Simulation summary

According to PET-MAD-S 1.6 (machine-learned potential), AuInS3 (C2/c) has a mean atomic volume of 22 Å3/atom.
At the PBEsol level, BaSnNb2O6 (P4/mmm) (using the PbSnNb2O6 cell parameters) shows a density of states N(E) averaged over approximately EF ± 0.2 eV of 0.298 states/eV per atom.
At the PBEsol level, Sc3Al2N5 (Immm) (-1% biaxial strain in the (001) plane) shows an electron band mass of 0.29 m₀.
At the MACE-MPA-0 (machine-learned potential) level, Ti4C3N (Pm-3m) shows a softest optical mode frequency at q = 0 (negative if unstable) of 231.5 cm⁻¹.
At the LDA level, a 2D sheet of CoBr2 (remark: doubtful) shows a WF of 4.9 eV.
According to HSE06@PBE, cubic LaGaO3 (under an applied pressure of 2 GPa) has a calculated band gap of 5.1 eV. In experiments on LaGaO3 (Pnma) at ambient pressure, the band gap is 4.4 eV.
According to r2SCAN, cubic perovskite CsCdF3 (Pm-3m) (-1% isotropic strain within the (001) plane) has a D_calc of 5.629 g/cc, an avg. NN distance rNN of 2.413 Å, a minimum first-shell distance around Cd of 2.221 Å, a d_max from Cd to its first coordination shell of 2.259 Å and a lattice strain Δd/d0 of the (001) planes of 0.682 %. In experiments on unstrained CsCdF3 (perovskite (cubic), Pm-3m), the density is 5.639 g/cm³ (298 K, X-ray).
At the PET-MAD-S 1.6 (machine-learned potential) level, Ru2B3 (P63/mmc) (-1% biaxial strain in the (10-10) plane) shows a strain energy of 4.198 meV atom⁻¹ and a half-trace of the in-plane stress tensor (compression negative) of -7.173 GPa.
According to LDA, PtPdNi2 (C2/m) has a density of states N(E) averaged over approximately EF ± 0.2 eV of 1.572 states/eV per atom, a mean magnitude of the group velocity on the Fermi surface of 2.534 10⁵ m/s, a spin polarisation of the electronic states near the Fermi level of -65.21 % and a largest on-site spin moment of 0.786 μB.
At the PBEsol level, Fe3NiN (Pm-3m) shows a formation energy of -0.1 eV atom⁻¹.
At the r2SCAN level, A15 Mo3Ga (Pm-3n) ([001] axis strained uniaxially by -0.75%) shows a density of states N(E) averaged over approximately EF ± 0.2 eV of 0.423 states/eV per atom, a strain energy of 1.111 meV atom⁻¹ and a uniaxial tensile stress (negative in compression) of -2.996 GPa.
According to PBE, GaAl4As5 (I-4) has a formation energy of -0.5 eV atom⁻¹.
At the r2SCAN level, NaAg2PS4 (P-42c) (remark: doubtful: it includes the strain energy of another functional's geometry) shows a total energy with respect to the I-42m-ordered phase of 52.14 meV atom⁻¹.
According to PBE+D3(BJ), Ca2CdGe (Fmmm) ([001] axis strained uniaxially by +2%) has a density of states N(E) averaged over approximately EF ± 0.2 eV of 0.347 states/eV per atom.
At the PBE level, NaAgS (I4/mmm) shows an elastic constant C13 of 10.38 GPa, an elastic constant C33 of 47.01 GPa, an elastic constant C44 of 1.22 GPa and a Poisson's ratio (Voigt–Reuss–Hill average) of 0.393.
According to r2SCAN+D3(BJ), ordered WS0.5Se1.5 (Pmn21) (shear strain of +5.4% between the [100] and [010] directions) has a strain energy of 2.804 meV atom⁻¹ and a shearing stress of 0.751 GPa.
At the PBEsol level, NbRuO4 (Cmmm) shows a mean atomic volume of 11 Å3/atom.
According to LDA, rock-salt RbBr (Fm-3m) (at 3 GPa) has an electron band mass of 0.33 m₀.
At the PBE level, Pb4S2SeTe (Pmm2) (remark: doubtful: the gap is so narrow that the bands may be inverted) shows a hole effective mass (harmonic mean over directions) of 0.344 m₀.
According to PBEsol, CaSnO3 (Pm-3m) (on the lattice of SrSnO3) (remark: doubtful) has a hole effective mass (harmonic mean over directions) of 1.017 m₀.
At the PBEsol level, Ti2MoPt (Fm-3m) shows a bulk elastic modulus of 212 GPa.
At the LDA level, Sr2ZrHfO6 (P4/mmm) (remark: doubtful) shows a hole effective mass (harmonic mean over directions) of 1.199 m₀.
At the PBEsol level, InGaZnO4 (R3m) shows a lattice parameter a of 3.318 Å, a c-axis lattice parameter of 25.80 Å, a D_calc of 6.359 g/cc, an avg. NN distance rNN of 1.985 Å, a minimum first-shell distance around In of 2.190 Å and a d_max from In to its first coordination shell of 2.196 Å. Measurements on InGaZnO4 (amorphous) find a density of 5.9 g/cm³ (film, X-ray reflectivity).
According to PBEsol, In3Cu5O4 (Cm) has a formation energy of -0.4 eV atom⁻¹.